Relaxed structures from a DFT study of Li on Si's site in SiO2 (P3221)

They can include metastable forms and reference structures, such as a clean host or a free molecule. Learned potentials proposed many of the starting structures, and made any amorphous part.

A periodic cell (LiO48Si23, charge -1), relaxed in r2SCAN with forces of up to 0.13 eV/Å left:
72
Lattice="-4.9196 -8.521 0 -9.8392 0 0 0 0 -10.8317" pbc="T T T"
Si -1.192 -2.03 -10.767
Si -8.614 -6.489 -10.698
Si -6.17 -1.921 -10.667
O -11.939 -5.646 -10.29
O -4.726 -6.178 -10.081
O -2.424 -2.633 -9.922
O -9.822 -7.042 -9.817
O -7.308 -6.434 -9.771
O -4.854 -1.601 -9.802
O -7.336 -2.522 -9.737
O -9.825 -1.611 -9.738
Si -11.274 -6.659 -9.155
Si -5.908 -6.308 -9.022
O -12.239 -7.843 -8.873
Si -8.667 -2.385 -8.89
Si -3.579 -2.071 -8.945
O -9.289 -3.808 -8.475
O -2.967 -0.777 -8.214
O -5.789 -7.631 -8.068
O -5.89 -5.011 -8.063
O -3.962 -3.222 -7.895
O -10.92 -5.732 -7.836
Li -13.266 -8.216 -7.446
O -8.315 -1.632 -7.418
Si -6.926 -8.456 -7.242
Si -10.03 -4.554 -7.238
O -6.857 -1.544 -7.153
Si -4.83 -4.304 -7.058
O -7.908 -7.51 -6.395
O -3.881 -5.387 -6.38
O -10.904 -3.493 -6.397
O -1.185 -0.907 -6.266
O -8.875 -5.085 -6.243
O -5.706 -3.539 -5.95
O -13.139 -7.926 -5.683
Si -6.428 -2.133 -5.64
Si -8.296 -6.313 -5.395
Si -1.37 -2.263 -5.415
Si -13.242 -6.453 -5.217
O -2.897 -2.374 -4.92
O -5.28 -1.278 -4.853
O -7.714 -2.362 -4.742
O -11.83 -5.832 -4.635
O -6.965 -5.841 -4.634
O -9.38 -6.813 -4.312
O -10.252 -2.19 -4.121
O -4.459 -6.275 -3.971
Si -4.088 -1.929 -3.93
Si -10.783 -6.45 -3.586
Si -5.965 -6.319 -3.46
Si -8.747 -2.219 -3.531
O -4.685 -3.232 -3.194
O -11.319 -7.802 -2.889
O -6.437 -7.778 -2.94
O -3.499 -0.951 -2.788
O -8.601 -3.562 -2.637
O -8.447 -0.94 -2.602
O -10.541 -5.338 -2.437
O -6.074 -5.281 -2.221
Si -7.457 -8.503 -1.922
Si -5.072 -4.062 -1.869
Si -12.382 -8.42 -1.85
Si -9.644 -4.282 -1.628
O -8.39 -7.441 -1.158
O -13.267 -7.249 -1.201
O -3.75 -4.648 -1.158
O -10.558 -3.122 -0.998
O -5.846 -3.106 -0.861
O -1.685 -0.748 -0.78
O -6.636 -0.651 -0.69
O -8.858 -4.996 -0.428
Si -3.468 -5.953 -0.236

A periodic cell (LiO108Si53, charge -1), relaxed in r2SCAN with forces of up to 0.16 eV/Å left:
162
Lattice="7.3794 -4.2605 -10.8317 0 8.521 -10.8317 7.3794 4.2605 10.8317" pbc="T T T"
Li 9.017 4.259 -18.048
O 5.642 3.557 -16.933
O 7.499 2.406 -15.535
O 7.712 6.076 -15.13
Si 8.742 2.107 -14.582
Si 6.259 6.265 -14.488
Si 11.125 6.403 -14.469
O 5.718 4.86 -13.892
O 8.552 0.674 -13.813
O 10.666 5.003 -13.8
O 8.812 3.206 -13.402
O 6.275 7.334 -13.265
O 11.265 7.492 -13.278
Si 4.852 4.209 -12.698
Si 9.713 4.33 -12.69
Si 7.631 0.001 -12.643
O 6.651 1.102 -11.977
O 3.894 5.297 -12
O 8.742 5.439 -12.034
O 5.854 3.598 -11.589
O 8.551 -0.675 -11.467
O 10.6 3.662 -11.506
O 3.286 7.782 -11.477
O 8.162 7.941 -11.492
O 13.092 7.921 -11.391
Si 6.332 2.24 -10.871
Si 8.701 6.556 -10.868
Si 11.111 2.287 -10.834
Si 3.746 6.384 -10.808
O 10.176 6.757 -10.251
O 7.688 2.568 -10.069
O 5.198 6.652 -10.144
O 7.483 -2.4 -9.755
O 5.192 1.746 -9.835
O 2.713 5.835 -9.713
O 12.607 5.993 -9.659
O 7.726 6.07 -9.679
O 10.14 1.8 -9.637
Si 3.777 1.997 -9.098
Si 11.144 6.263 -9.052
Si 1.27 6.063 -8.96
Si 6.267 6.224 -9.02
Si 6.137 -2.147 -8.939
Si 8.699 2.013 -8.947
O 5.877 4.796 -8.376
O 10.598 4.895 -8.388
O 8.129 9.12 -8.4
O 8.183 0.619 -8.331
O 13.027 9.221 -8.338
O 3.885 3.151 -7.961
O 3.626 8.656 -7.959
O 11.163 7.409 -7.916
O 6.261 -1.048 -7.765
O 8.79 3.099 -7.76
O 6.299 7.343 -7.846
O 1.3 6.863 -7.626
Si 4.788 4.307 -7.286
Si 9.725 4.271 -7.179
Si 7.209 8.519 -7.22
Si 12.104 8.519 -7.222
Si 7.198 0.107 -7.138
O 3.914 5.599 -6.854
O 8.692 -2.596 -6.83
O 6.227 1.333 -6.683
O 13.64 5.307 -6.676
O 6.3 9.693 -6.591
O 11.271 1.112 -6.49
O 8.775 5.404 -6.537
O 3.612 8.383 -6.482
O 11.163 9.632 -6.53
O 3.214 -0.635 -6.06
O 0.806 3.639 -6.127
O 5.537 3.737 -5.969
O 10.697 3.652 -6.044
O 8.136 7.917 -6.047
O 8.021 -0.303 -5.813
Si 3.811 6.808 -5.801
Si 8.655 -1.799 -5.494
Si 1.319 2.244 -5.508
Si 13.523 6.407 -5.503
Si 3.763 -2.001 -5.395
Si 6.149 2.341 -5.422
Si 11.158 2.264 -5.351
Si 8.623 6.53 -5.39
O 5.175 6.867 -4.907
O 5.227 -1.73 -4.79
O 2.76 2.453 -4.818
O 7.608 2.589 -4.779
O 10.095 -1.573 -4.737
O 2.674 6.498 -4.691
O 10.043 6.804 -4.694
O 12.57 2.518 -4.611
O 12.462 5.861 -4.408
O 5.198 1.744 -4.252
O 10.063 1.799 -4.255
O 7.564 6.02 -4.283
O 5.199 10.397 -4.297
O 10.177 10.285 -4.194
Si 6.095 6.319 -3.683
Si 3.731 1.969 -3.619
Si 8.596 2.025 -3.629
Si 13.712 2.016 -3.58
Si 11.1 6.2 -3.636
Si 8.702 10.486 -3.578
O 8.044 0.667 -2.968
O 10.538 4.84 -2.983
O 5.561 4.953 -2.989
O 8.162 9.1 -2.957
O 3.22 0.598 -2.942
O 13.236 0.656 -2.867
O 3.766 3.119 -2.483
O 14.035 3.15 -2.474
O 11.319 7.281 -2.46
O 6.18 7.444 -2.52
O 8.662 3.113 -2.432
O 8.741 11.603 -2.412
Si 2.332 -0.068 -1.757
Si 7.161 -0.002 -1.797
Si 12.231 0.055 -1.754
Si 4.685 4.26 -1.811
Si 9.597 4.261 -1.808
Si 7.16 8.523 -1.822
O 11.331 1.253 -1.163
O 8.659 5.411 -1.189
O 6.272 9.708 -1.187
O 6.179 1.074 -1.096
O 3.765 5.402 -1.143
O 1.431 1.056 -1.047
O 5.554 3.564 -0.63
O 10.524 3.68 -0.621
O 8.042 7.855 -0.649
Si 11.093 2.318 0.023
Si 8.596 6.497 0.01
Si 6.257 10.778 0.035
Si 1.357 2.153 0.135
Si 6.086 2.199 0.067
O 10.066 6.718 0.633
O 5.2 6.771 0.63
O 7.554 2.498 0.671
O 7.712 10.968 0.671
O 12.443 2.662 0.811
O 10.029 1.697 1.064
O 2.661 2.02 1.085
O 7.61 5.932 1.162
O 5.162 1.65 1.286
Si 8.617 1.984 1.771
Si 6.151 6.18 1.804
Si 3.803 1.711 2.189
O 8.014 8.829 2.192
O 5.544 4.782 2.351
O 10.698 4.87 2.428
O 8.782 3.11 2.916
O 6.223 7.191 3.063
O 3.914 2.924 3.238
Si 7.196 8.416 3.519
Si 9.725 4.248 3.559
Si 4.792 4.214 3.668
O 8.786 5.418 4.137
O 5.879 3.723 4.758
Si 6.267 2.297 5.408
O 7.727 2.453 6.065
O 7.684 5.952 6.444

A periodic cell (LiO108Si53, charge +3), relaxed in r2SCAN:
162
Lattice="7.3794 -4.2605 -10.8317 0 8.521 -10.8317 7.3794 4.2605 10.8317" pbc="T T T"
O 5.71 3.607 -16.915
Si 6.267 2.204 -16.348
O 7.709 2.447 -15.67
O 7.713 6.405 -14.921
Si 8.638 1.983 -14.436
Si 6.18 6.301 -14.388
Si 11.141 6.37 -14.303
O 5.904 4.815 -13.858
O 8.105 0.61 -13.796
O 10.493 4.976 -13.841
O 8.684 3.138 -13.308
O 6.144 7.425 -13.196
O 11.368 7.307 -13.009
Si 4.887 4.222 -12.741
Si 9.616 4.282 -12.665
Si 7.159 0.001 -12.636
O 3.983 5.476 -12.263
O 6.22 1.155 -12.009
O 8.681 5.404 -11.977
O 8.22 7.938 -11.581
O 8.092 -0.606 -11.466
O 5.691 3.664 -11.461
O 10.603 3.669 -11.541
O 3.104 7.805 -11.431
O 13.289 7.97 -11.418
Si 3.756 6.413 -10.969
Si 11.121 2.296 -10.874
Si 8.635 -1.979 -10.833
Si 6.205 2.265 -10.835
Si 8.672 6.551 -10.848
O 7.673 2.489 -10.218
O 10.111 6.792 -10.19
O 5.095 6.737 -10.138
O 2.762 5.537 -10.007
O 10.134 1.77 -9.71
O 12.566 6.04 -9.713
O 7.623 6.152 -9.689
O 7.701 -2.462 -9.609
O 5.21 1.796 -9.648
Si 8.678 1.996 -9.059
Si 3.78 2.016 -8.958
Si 6.173 6.284 -9.026
Si 11.118 6.275 -9.038
Si 6.262 -2.21 -8.929
O 3.43 9.01 -8.577
O 8.16 0.617 -8.393
O 10.608 4.874 -8.427
O 8.184 9.161 -8.397
O 13.072 9.171 -8.372
O 5.721 4.915 -8.321
O 8.735 3.106 -7.886
O 11.2 7.383 -7.872
O 6.232 7.46 -7.873
O 3.826 3.163 -7.821
O 6.421 -1.187 -7.674
O 2.208 9.02 -7.588
Si 9.682 4.246 -7.263
Si 7.245 0.1 -7.173
Si 4.759 4.305 -7.174
Li 4.714 8.536 -7.201
Si 7.301 8.524 -7.226
Si 12.143 8.517 -7.221
O 2.241 7.884 -6.997
O 13.795 5.434 -6.767
O 11.202 1.085 -6.618
O 6.247 1.242 -6.616
O 8.744 5.388 -6.611
O 6.241 9.592 -6.569
O 11.205 9.648 -6.557
O 3.864 5.495 -6.534
O 10.626 3.619 -6.107
O 8.191 7.886 -6.063
O 3.228 -0.623 -6.021
O 0.786 3.641 -6.049
O 5.653 3.709 -5.971
O 8.229 -0.244 -5.911
O 3.375 8.003 -5.91
Si 11.164 2.238 -5.485
Si 3.743 -2.016 -5.401
Si 1.305 2.263 -5.382
Si 6.159 2.299 -5.395
Si 8.724 6.49 -5.437
Si 3.793 6.494 -5.275
O 12.598 2.462 -4.803
O 10.185 6.719 -4.815
O 7.63 10.895 -4.75
O 5.191 -1.772 -4.73
O 2.761 2.489 -4.73
O 7.621 2.537 -4.723
O 5.235 6.836 -4.626
Si 8.615 -0.87 -4.512
O 10.146 -1.275 -4.431
O 12.636 5.871 -4.391
O 10.122 1.743 -4.324
O 7.715 6.003 -4.269
O 5.098 10.312 -4.31
O 5.204 1.719 -4.232
O 2.757 5.993 -4.175
O 10.116 10.254 -4.244
Si 8.705 2.053 -3.667
Si 11.216 6.182 -3.693
Si 3.749 1.968 -3.565
Si 13.589 1.996 -3.611
Si 6.295 6.212 -3.555
Si 8.676 10.498 -3.589
O 8.204 0.4 -3.253
O 13.071 0.599 -2.983
O 5.717 4.824 -3.003
O 10.621 4.831 -3.016
O 3.236 0.591 -2.901
O 8.222 9.113 -2.854
O 11.355 7.319 -2.548
O 8.679 11.652 -2.468
O 8.804 3.027 -2.392
O 3.85 3.086 -2.4
O 13.602 3.111 -2.441
O 6.493 7.211 -2.273
Si 2.241 -0.014 -1.779
Si 7.205 -0.018 -1.844
Si 4.766 4.267 -1.812
Si 9.724 4.262 -1.808
Si 7.201 8.544 -1.767
Si 12.27 0.042 -1.701
O 6.501 1.32 -1.348
O 3.85 5.438 -1.205
O 8.805 5.498 -1.223
O 6.139 9.62 -1.245
O 1.318 1.139 -1.141
O 11.358 1.204 -1.062
O 5.744 3.72 -0.639
O 10.623 3.693 -0.6
O 8.197 8.119 -0.357
Si 6.308 2.33 -0.074
Si 6.178 10.744 -0.054
Si 11.218 2.345 0.081
Si 8.696 6.466 0.056
O 7.71 10.634 0.48
O 2.746 2.538 0.586
O 7.726 2.533 0.644
O 5.194 6.815 0.628
O 10.109 6.777 0.722
O 12.637 2.659 0.779
Si 8.611 9.388 0.903
O 5.242 1.718 0.995
O 7.606 5.975 1.102
O 10.189 1.81 1.207
Si 3.802 2.024 1.66
Si 8.723 2.038 1.819
Si 6.149 6.217 1.782
O 5.631 4.804 2.345
O 8.222 8.758 2.299
O 10.626 4.893 2.492
O 3.875 2.997 2.942
O 8.736 3.134 3
O 6.249 7.261 3.014
Si 4.758 4.207 3.564
Si 7.244 8.41 3.565
Si 9.682 4.27 3.651
O 8.742 5.414 4.276
O 5.736 3.616 4.708
Si 6.182 2.247 5.416
O 7.679 6.03 6.61

A periodic cell (LiO108Si53, atomic moments summing to 0.8 μB), relaxed in r2SCAN with forces of up to 0.12 eV/Å left:
162
Lattice="7.3794 -4.2605 -10.8317 0 8.521 -10.8317 7.3794 4.2605 10.8317" pbc="T T T"
Li 8.773 4.615 -18.952
O 8.894 5.3 -17.297
O 5.702 3.642 -16.938
O 7.153 2.429 -15.176
O 7.742 6.061 -15.082
Si 6.266 6.253 -14.473
Si 8.488 1.989 -14.414
Si 11.236 6.224 -14.375
O 5.745 4.853 -13.865
O 10.664 4.848 -13.757
O 8.292 0.538 -13.726
O 8.808 3.072 -13.271
O 6.278 7.341 -13.272
O 11.395 7.263 -13.145
Si 7.224 -0.03 -12.652
Si 4.809 4.223 -12.711
Si 9.701 4.237 -12.617
O 6.314 1.188 -12.115
O 3.842 5.367 -12.104
O 8.729 5.365 -11.994
O 5.71 3.651 -11.493
O 3.178 7.819 -11.471
O 7.992 -0.667 -11.39
O 10.606 3.636 -11.418
O 8.123 7.846 -11.418
O 13.27 7.928 -11.372
Si 6.229 2.246 -10.894
Si 3.779 6.441 -10.899
Si 11.104 2.255 -10.754
Si 8.653 6.455 -10.801
O 5.233 6.709 -10.266
O 7.664 2.486 -10.2
O 10.119 6.673 -10.166
O 5.204 1.667 -9.786
O 2.822 5.831 -9.738
O 7.781 -2.603 -9.627
O 10.115 1.791 -9.571
O 7.652 5.946 -9.633
O 12.61 6.022 -9.623
Si 3.755 1.903 -9.123
Si 6.292 -2.322 -9.029
Si 8.633 2.028 -8.987
Si 6.176 6.239 -9.04
Si 11.137 6.225 -8.996
Si 1.473 6.034 -8.918
O 3.108 9.22 -8.663
O 8.046 9.166 -8.547
O 5.578 4.91 -8.365
O 13.131 9.059 -8.433
O 8.076 0.665 -8.343
O 10.661 4.852 -8.298
O 3.886 2.967 -7.92
O 8.69 3.173 -7.85
O 6.235 7.389 -7.909
O 11.177 7.39 -7.873
O 6.402 -1.272 -7.819
O 1.71 6.977 -7.535
Si 12.146 8.52 -7.262
Si 7.167 8.57 -7.332
Si 7.295 -0.099 -7.159
Si 4.85 4.052 -7.217
Si 9.67 4.256 -7.164
O 3.094 7.189 -7.063
O 6.249 9.706 -6.652
O 11.19 1.143 -6.616
O 13.809 5.439 -6.622
O 11.251 9.703 -6.642
O 8.777 5.437 -6.536
O 6.265 0.86 -6.385
O 5.984 3.41 -6.284
O 3.913 4.89 -6.224
O 8.171 7.984 -6.21
O 3.253 -0.608 -6.102
O 8.361 -0.64 -6.085
O 0.767 3.587 -5.988
O 10.551 3.585 -5.986
Si 3.482 6.33 -5.676
Si 3.803 -1.979 -5.454
Si 8.458 6.589 -5.458
Si 8.822 -2.033 -5.395
Si 6.325 2.125 -5.392
Si 1.328 2.187 -5.419
Si 11.159 2.209 -5.406
Si 13.398 6.468 -5.444
O 4.714 7.026 -4.874
O 5.26 -1.758 -4.806
O 7.795 2.344 -4.772
O 2.799 2.391 -4.806
O 12.65 2.423 -4.825
O 10.23 -1.716 -4.657
O 12.101 5.897 -4.69
O 2.27 6.141 -4.67
O 7.168 6.148 -4.603
O 9.681 6.831 -4.455
O 10.174 10.298 -4.293
O 10.248 1.656 -4.187
O 5.288 1.886 -4.181
O 5.298 10.233 -4.232
Si 5.831 6.508 -3.794
Si 8.706 10.547 -3.672
Si 8.768 1.849 -3.583
Si 13.638 1.942 -3.633
Si 3.794 2.008 -3.597
Si 10.925 6.217 -3.646
O 5.347 5.136 -3.092
O 8.234 0.469 -2.951
O 10.532 4.817 -2.958
O 8.175 9.186 -2.996
O 3.347 0.609 -2.928
O 13.144 0.587 -2.92
O 6.125 7.608 -2.633
O 13.677 3.121 -2.527
O 3.748 3.158 -2.464
O 11.324 7.286 -2.511
O 8.756 11.697 -2.533
O 8.784 2.952 -2.401
Si 4.674 4.334 -1.862
Si 7.213 8.543 -1.874
Si 7.238 -0.06 -1.79
Si 2.336 -0.001 -1.826
Si 9.677 4.136 -1.777
Si 12.281 -0.058 -1.717
O 6.342 1.148 -1.206
O 1.43 1.168 -1.176
O 11.294 1.048 -1.085
O 8.698 5.212 -1.098
O 3.745 5.361 -1.045
O 6.497 9.706 -1.013
O 5.799 3.703 -0.882
O 8.114 7.719 -0.823
O 10.705 3.577 -0.665
Si 6.266 2.351 -0.126
Si 11.203 2.213 0.027
Si 1.334 2.273 -0.001
Si 8.645 6.425 -0.038
Si 6.344 10.802 0.162
O 7.729 2.596 0.533
O 2.785 2.707 0.544
O 10.116 6.709 0.574
O 12.667 2.475 0.665
O 5.203 6.751 0.679
O 5.234 1.94 1.043
O 7.732 11.053 1.004
O 10.156 1.76 1.171
O 7.666 6.033 1.183
Si 8.662 2.024 1.73
Si 3.758 2.086 1.704
Si 6.21 6.241 1.835
O 10.586 4.781 2.337
O 8.242 8.9 2.43
O 5.715 4.841 2.455
O 3.827 3.112 2.952
O 8.719 3.079 2.953
O 6.259 7.336 3.028
Si 4.751 4.243 3.611
Si 9.678 4.227 3.558
Si 7.255 8.441 3.642
O 8.758 5.393 4.188
O 5.657 3.651 4.813
Si 6.225 2.257 5.39
O 7.714 2.491 5.971
O 7.723 5.922 6.582

A periodic cell (LiO108Si53, charge +2, atomic moments summing to 0.9 μB), relaxed in r2SCAN with forces of up to 0.10 eV/Å left:
162
Lattice="7.3794 -4.2605 -10.8317 0 8.521 -10.8317 7.3794 4.2605 10.8317" pbc="T T T"
O 8.86 4.532 -18.587
O 5.726 3.606 -16.912
Si 6.272 2.198 -16.34
O 7.689 2.437 -15.628
O 7.713 6.411 -14.91
Si 8.678 1.98 -14.434
Si 6.182 6.314 -14.378
Si 11.139 6.371 -14.289
O 8.119 0.611 -13.791
O 5.908 4.831 -13.842
O 10.493 4.992 -13.796
O 8.695 3.129 -13.291
O 6.134 7.45 -13.2
O 11.339 7.332 -13.002
Si 4.884 4.217 -12.743
Si 7.177 0.002 -12.636
Si 9.615 4.274 -12.642
O 3.956 5.447 -12.263
O 6.226 1.14 -11.992
O 8.666 5.38 -11.94
O 8.213 7.919 -11.581
O 8.118 -0.607 -11.479
O 5.692 3.653 -11.469
O 10.603 3.662 -11.516
O 3.106 7.786 -11.47
O 13.291 7.95 -11.427
Si 3.756 6.41 -10.978
Si 11.134 2.283 -10.872
Si 8.672 -1.976 -10.837
Si 6.211 2.262 -10.831
Si 8.662 6.542 -10.828
O 7.683 2.482 -10.222
O 5.124 6.702 -10.193
O 10.11 6.792 -10.184
O 2.767 5.544 -10.001
O 10.142 1.748 -9.714
O 12.568 6.035 -9.714
O 7.626 6.16 -9.656
O 7.681 -2.437 -9.647
O 5.22 1.811 -9.633
Si 8.69 1.986 -9.063
Si 6.154 6.286 -9.024
Si 11.122 6.275 -9.037
Si 6.266 -2.199 -8.929
Si 3.791 2.038 -8.941
O 3.408 8.981 -8.617
O 8.161 0.617 -8.39
O 10.62 4.877 -8.419
O 8.13 9.183 -8.367
O 13.099 9.172 -8.364
O 5.708 4.913 -8.323
O 8.752 3.103 -7.897
O 11.222 7.385 -7.876
O 6.178 7.462 -7.888
O 3.823 3.18 -7.803
O 6.435 -1.19 -7.663
Si 9.693 4.241 -7.263
Si 7.253 0.102 -7.166
Li 4.463 8.535 -7.198
Si 7.22 8.521 -7.22
Si 12.162 8.519 -7.219
Si 4.744 4.343 -7.149
O 1.51 7.872 -6.989
O 13.817 5.445 -6.772
O 11.204 1.074 -6.632
O 6.249 1.244 -6.619
O 8.753 5.375 -6.61
O 11.221 9.649 -6.56
O 3.862 5.517 -6.509
O 6.18 9.579 -6.547
O 10.638 3.606 -6.112
O 8.137 7.861 -6.077
O 3.243 -0.623 -6.023
O 0.784 3.638 -6.047
O 5.66 3.713 -5.973
O 8.23 -0.238 -5.9
O 3.359 8.038 -5.846
Si 11.172 2.219 -5.497
Si 3.746 -2.019 -5.401
Si 1.313 2.27 -5.372
Si 6.158 2.305 -5.4
Si 8.706 6.487 -5.444
Si 3.778 6.609 -5.29
O 12.602 2.447 -4.806
O 10.172 6.735 -4.826
O 7.631 10.881 -4.782
O 5.193 -1.777 -4.727
O 2.765 2.509 -4.721
O 7.622 2.531 -4.726
O 5.265 6.786 -4.616
Si 8.623 -0.872 -4.505
O 10.15 -1.283 -4.432
O 12.608 5.851 -4.423
O 10.124 1.735 -4.333
O 7.746 5.971 -4.253
O 10.115 10.251 -4.25
O 5.204 1.713 -4.241
O 2.783 5.986 -4.166
O 5.126 10.342 -4.246
Si 8.709 2.051 -3.671
Si 11.201 6.182 -3.71
Si 3.757 1.976 -3.563
Si 13.592 1.998 -3.607
Si 6.309 6.182 -3.561
Si 8.666 10.5 -3.608
O 8.213 0.402 -3.246
O 13.073 0.608 -2.967
O 5.763 4.787 -2.989
O 10.615 4.837 -3.014
O 3.229 0.596 -2.919
O 8.217 9.123 -2.856
O 11.364 7.317 -2.568
O 8.666 11.665 -2.498
O 8.808 3.027 -2.399
O 3.873 3.077 -2.387
O 13.606 3.123 -2.448
O 6.525 7.183 -2.27
Si 2.236 -0.013 -1.796
Si 7.207 -0.009 -1.836
Si 4.792 4.263 -1.807
Si 9.721 4.26 -1.804
Si 7.208 8.529 -1.772
Si 12.266 0.043 -1.693
O 6.527 1.34 -1.341
O 3.873 5.444 -1.216
O 8.809 5.494 -1.21
O 6.137 9.593 -1.238
O 1.318 1.136 -1.149
O 11.367 1.203 -1.035
O 5.774 3.742 -0.633
O 10.612 3.683 -0.594
O 8.212 8.116 -0.36
Si 6.315 2.348 -0.056
Si 6.181 10.727 -0.059
Si 11.199 2.339 0.105
Si 8.707 6.466 0.065
O 7.711 10.628 0.478
O 2.773 2.533 0.572
O 7.75 2.555 0.639
O 5.201 6.81 0.638
O 10.121 6.783 0.729
O 12.604 2.675 0.82
Si 8.62 9.387 0.9
O 5.268 1.753 1.001
O 7.618 5.986 1.117
O 10.171 1.785 1.222
Si 3.785 1.915 1.679
Si 8.704 2.035 1.835
Si 6.155 6.212 1.793
O 8.228 8.751 2.294
O 5.652 4.803 2.361
O 10.637 4.909 2.503
O 3.866 2.99 2.912
O 8.748 3.146 3.003
O 6.25 7.269 3.017
Si 4.745 4.173 3.544
Si 7.252 8.412 3.563
Si 9.693 4.276 3.656
O 8.755 5.414 4.295
O 5.716 3.608 4.715
Si 6.159 2.236 5.42
O 7.685 6.036 6.619

A periodic cell (LiO48Si23, charge -1), relaxed in r2SCAN with forces of up to 0.22 eV/Å left:
72
Lattice="-4.9196 -8.521 0 -9.8392 0 0 0 0 -10.8317" pbc="T T T"
Si -13.323 -6.093 -10.822
Si -10.847 -1.921 -10.679
O -6.986 -6.08 -10.268
O -11.853 -5.73 -10.273
O -4.693 -1.899 -10.211
O -9.537 -1.618 -9.786
O -9.476 -6.742 -9.675
O -7.175 -2.684 -9.738
O -2.174 -2.464 -9.71
O -4.503 -6.435 -9.601
Si -11.024 -6.616 -9.13
Si -3.619 -2.226 -9.061
Si -6.005 -6.342 -9.03
O -11.733 -7.979 -8.921
Si -8.48 -2.457 -8.793
O -9.213 -3.906 -8.563
O -6.454 -7.724 -8.317
O -3.997 -3.568 -8.251
O -3.548 -0.959 -8.06
O -6.096 -5.144 -7.935
O -10.945 -5.662 -7.781
Li -7.809 -0.074 -7.648
O -8.11 -1.824 -7.398
Si -7.5 -8.438 -7.31
Si -10.047 -4.422 -7.28
Si -4.986 -4.24 -7.169
O -10.962 -3.233 -6.659
O -8.443 -7.369 -6.563
O -5.716 -3.022 -6.383
O -4.093 -5.341 -6.32
O -1.675 -0.68 -6.223
O -9.052 -4.88 -6.071
O -12.967 -8.059 -5.87
O -6.625 -0.036 -5.917
Si -1.367 -2.104 -5.539
Si -6.31 -1.727 -5.55
Si -8.507 -6.239 -5.414
Si -13.294 -6.458 -5.328
O -7.021 -6.033 -4.804
O -11.942 -5.894 -4.684
O -2.637 -2.57 -4.668
O -4.978 -1.384 -4.626
O -7.42 -2.275 -4.549
O -9.994 -1.845 -4.534
O -4.582 -6.82 -4.237
O -9.474 -6.691 -4.194
Si -3.882 -2.171 -3.732
Si -6.059 -6.587 -3.627
Si -8.715 -2.141 -3.63
Si -10.921 -6.423 -3.534
O -4.436 -3.579 -3.161
O -6.611 -7.973 -3.028
O -11.491 -7.771 -2.87
O -8.905 -3.567 -2.901
O -3.433 -1.271 -2.459
O -8.547 -0.963 -2.535
O -5.996 -5.521 -2.426
O -10.852 -5.256 -2.422
Si -5.128 -4.278 -1.875
Si -12.461 -8.471 -1.774
Si -2.545 -0.087 -1.806
Si -9.832 -4.203 -1.744
O -8.428 -7.49 -1.152
O -6.1 -3.221 -1.174
O -13.328 -7.339 -1.03
O -10.622 -3.026 -1.002
O -4.033 -4.8 -0.811
O -8.89 -4.95 -0.701
O -6.631 -0.747 -0.727
O -1.542 -0.605 -0.643
Si -8.469 -6.331 -0.012
Si -6.17 -2.104 -0.002

A periodic cell (LiO48Si23, charge -1, net moment 2 μB), relaxed in HSE06 with forces of up to 0.16 eV/Å left:
72
Lattice="-4.9196 -8.521 0 -9.8392 0 0 0 0 -10.8317" pbc="T T T"
Si -13.413 -6.279 -10.796
Si -8.503 -6.261 -10.799
Si -6.096 -2.01 -10.792
O -9.553 -1.827 -10.218
O -11.956 -6.138 -10.137
O -7.066 -5.972 -10.138
O -4.651 -1.76 -10.141
O -4.631 -6.693 -9.67
O -7.12 -2.546 -9.659
O -2.19 -2.542 -9.741
O -9.488 -6.767 -9.645
Si -8.604 -2.442 -9.079
Si -10.964 -6.713 -8.973
Si -6.043 -6.435 -8.961
Si -3.606 -2.257 -9.019
O -11.425 -8.166 -8.489
O -9.104 -3.848 -8.487
O -6.545 -7.835 -8.349
O -4.078 -3.622 -8.321
O -3.462 -1.109 -7.909
O -10.911 -5.6 -7.787
O -6.019 -5.274 -7.842
O -8.801 -1.384 -7.822
Li -12.726 -8.376 -7.183
Si -10.002 -4.403 -7.241
Si -5.08 -4.151 -7.156
Si -2.532 0.001 -7.215
O -13.722 -7.032 -6.741
O -6.026 -2.925 -6.685
O -10.911 -3.229 -6.614
O -8.376 -7.413 -6.515
O -8.998 -4.907 -6.087
O -1.627 -0.707 -6.093
O -6.511 -0.402 -6
O -4.262 -4.63 -5.856
Si -3.722 -6.149 -5.486
Si -10.973 -2.095 -5.461
Si -6.033 -1.842 -5.479
Si -8.52 -6.279 -5.389
O -12.065 -5.973 -4.819
O -9.527 -1.86 -4.808
O -4.564 -1.76 -4.803
O -7.111 -5.986 -4.675
O -9.592 -6.764 -4.296
O -2.138 -2.557 -4.283
O -7.029 -2.391 -4.305
O -4.599 -6.656 -4.188
Si -11.061 -6.49 -3.69
Si -6.047 -6.473 -3.563
Si -8.486 -2.251 -3.648
Si -3.588 -2.268 -3.639
O -11.538 -7.846 -2.954
O -8.944 -3.636 -2.954
O -6.552 -7.872 -2.941
O -4.123 -3.603 -2.924
O -10.9 -5.361 -2.536
O -8.476 -1.115 -2.499
O -3.492 -1.124 -2.496
O -5.991 -5.382 -2.371
Si -9.938 -4.278 -1.854
Si -12.46 -8.516 -1.819
Si -7.496 -8.515 -1.814
Si -5.015 -4.261 -1.759
O -10.89 -3.14 -1.216
O -13.396 -7.413 -1.118
O -8.412 -7.392 -1.122
O -5.966 -3.155 -1.084
O -9.051 -4.913 -0.668
O -4.018 -4.885 -0.651
O -6.612 -0.669 -0.68
O -1.65 -0.647 -0.667
Si -11.011 -2.043 -0.048
